First-principles data

At the r²SCAN+rVV10 level, TlCu3Te3 in P63/m, No. 176 shows an atomic volume of 22.4 Å³ per atom. According to DFT (r2SCAN), YZn2Ga6P8 in R-3m has an atomic volume of 20.2 Å³ per atom. At the r²SCAN+rVV10 level, Rb2SnBr4 in P4/mmm shows an atomic volume of 38.8 Å³ per atom. At the DFT (r2SCAN) level, KTlZr2Te4 in R-3m shows an atomic volume of 31.5 Å³ per atom. According to r²SCAN+D4, ZrTiCl4 in P-6m2 has an atomic volume of 21.0 Å³ per atom. Experimentally, Cs2NaAl3F12 (R-3m) has a volume of 14.44 Å³/atom (diffraction). According to r²SCAN+rVV10, Cs2NaAl3F12 in R-3m, No. 166 has an atomic volume of 14.2 Å³ per atom. According to DFT (r2SCAN), RaBa in R-3m, No. 166 has an atomic volume of 70.5 Å³ per atom. At the r²SCAN+rVV10 level, TiTe3 in P21/m (no spin) shows an atomic volume of 27.2 Å³ per atom. Measurements on KZnAs (P63/mmc) find a volume of 26.43 Å³/atom (diffraction). At the DFT (r2SCAN) level, KZnAs in P63/mmc shows an atomic volume of 26.2 Å³ per atom. According to DFT (r2SCAN), Zn4PdO5 in P42/mmc has an atomic volume of 12.0 Å³ per atom. At the r²SCAN+rVV10 level, EuSn2Cl6 in P-62m, No. 189 shows an atomic volume of 24.1 Å³ per atom. According to vdW-DF-cx, NaBaTeCl in P4/nmm, No. 129 has an atomic volume of 31.7 Å³ per atom. As measured, BaHgO2 (P6322) has a volume of 20.59 Å³/atom (diffraction). According to hybrid DFT (HSE06), BaHgO2 in P-6m2, No. 187 has an atomic volume of 23.2 Å³ per atom. According to hybrid DFT (HSE06), SrLaAlSnO6 in R3, No. 146 has an atomic volume of 12.0 Å³ per atom. According to r²SCAN+rVV10, SrPt3P in P4/nmm has an atomic volume of 18.2 Å³ per atom. According to r²SCAN+rVV10, CsPb2BiS4 in R-3m, No. 166 (nonmagnetic calculation) has an atomic volume of 28.6 Å³ per atom.